* rocksalt hafnium nitride: GGA-PBE mean density of states in a window of roughly ±0.4 eV centred on E$_F$ 0.296 states/eV per atom, arithmetic mean of the Voigt and Reuss shear moduli 157.2 GPa, Young's modulus (Voigt–Reuss–Hill average) 395.6 GPa, elastic stiffness c11 602.7 GPa, elastic stiffness c12 108.1 GPa, elastic stiffness c44 115.1 GPa; vs expt.: shear modulus 141 GPa (isotropic average), Young's modulus 411 GPa (rock salt), C11 679 GPa (295 K, neutron scattering), C12 119 GPa (295 K, neutron scattering), C44 150 GPa (rock salt)
* WGe2 in I4/mmm, (100) surface, 8.3 Å film: GGA-PBEsol mean density of states in a window of roughly ±0.2 eV centred on E$_F$ 0.519 states/eV per atom
* AlB$_2$N$_2$P in Imm2, no. 44, neutral nitrogen vacancy (next to 4 B), 30-atom simulation cell, with respect to the elemental phases: GGA-PBEsol formation energy E$_f$ 4.2 eV
* strontium hydride in Fm$\bar{3}$m, no. 225, (111)-oriented surface, film thickness 16.9 Å: r²SCAN+D4 valence band maximum below the vacuum level 4.2 eV
* N$_7$Ti$_4$Zr$_3$ in C2/m, no. 12: LDA mean density of states in a window of roughly ±0.4 eV centred on E$_F$ 0.402 states/eV per atom
* Ge$_2$Si in C2/m, no. 12, (100)-oriented surface, hydrogen-terminated film, 6.0 Å thick: GGA-PBE slab thickness between the outermost non-H nuclei 3.966 Å, minimum interatomic distance excluding H atoms 2.412 Å
* Ge$_5$Sn in C2/m, no. 12, (001)-oriented surface, hydrogen-terminated film, 10.7 Å thick: HSEsol EA 3.9 eV
* ordered Sc$_{0.5}$Al$_{0.5}$N in Pna2$_1$, no. 33, neutral nitrogen vacancy (site 1 of 2), periodic cell with 32 atoms: GGA-PBEsol net spin magnetic moment per cell 0.999 μ_B, highest spin moment of any atom 0.101 μ_B
* beta-HgS in F-43m, (110) surface, 4.2 Å film: GGA-PBEsol valence band maximum below the vacuum level 5.5 eV; vs expt.: HgS (phase not stated): ionisation energy 5.9 eV (photoelectric threshold)
* Al$_2$CoCu in Pmc2$_1$, no. 26: GGA-PBE a-axis lattice constant 4.057 Å, b 5.083 Å, unit-cell edge length c 4.941 Å, calculated density 5.751 g/cc, mean nearest-neighbor separation 2.467 Å, minimum interatomic distance 2.433 Å
* SSbTeV$_2$ in P2$_1$/m, no. 11: MACE-MPA-0 (machine-learned potential) (remark: doubtful: it relaxed to a cell whose proportions differ from the given one's by over 8%) average volume per atom 21 Å³ per atom
* PdNi5, (100) film, about 8 Å thick ({110} on the underlying cubic axes): GGA-PBEsol a-axis lattice constant 2.538 Å, b 7.016 Å, mean nearest-neighbor separation 2.390 Å, thickness d from the bottommost to the topmost atom 6.035 Å
* thallium bismuth sulfide in R$\bar{3}$m, no. 166: GGA-PBEsol heat of formation -0.4 eV per atom
* Bi3GaO6 in R3: HSE06@PBE theoretical bandgap energy 3.2 eV
* CaN2 in I4/mmm, C substituting for N, 1 in 16: PET-OMAD-S (machine-learned potential) substitution energy E$_{sub}$ 0.4 eV
* BP in Fmm2, sheet, 2 layers: r²SCAN+rVV10 EA 4.4 eV
* ordered In$_{0.75}$Ga$_{0.25}$Te$_{0.5}$Se$_{0.25}$S$_{0.25}$, freestanding sheet: GGA-PBE EA 4.4 eV
* diindium pentatelluride in Cmc2$_1$, no. 36, freestanding sheet, 2-layer slab: r²SCAN EA 4.1 eV
* AlAsIn$_2$Sb$_2$ in Imm2, no. 44, (010)-oriented surface, film thickness 13.3 Å: GGA-PBEsol valence band maximum below the vacuum level 4.6 eV
* CdSnP2 in R3m, Bi substituting for Sn, 1 in 7: GGA-PBE (remark: doubtful) mean density of states in a window of roughly ±0.4 eV centred on E$_F$ 0.191 states/eV per atom
* WMoO5 in Amm2, (010) surface, 5.6 Å film: PET-OMat-S (machine-learned potential) E$_{surf}$ 0.8 J m-2
* BeSTeZn in Cm, no. 8, (010)-oriented surface, film thickness 3.9 Å: HSE06@PBE theoretical bandgap energy 3.9 eV
* ordered In$_{0.2}$Al$_{0.8}$P$_{0.6}$As$_{0.4}$ in Imm2, no. 44, (100)-oriented surface, film thickness 6.0 Å: r²SCAN EA 5.0 eV
* NbW$_2$ in Fmmm, no. 69, (100)-oriented surface, film thickness 8.0 Å: r²SCAN vacuum work function 4.1 eV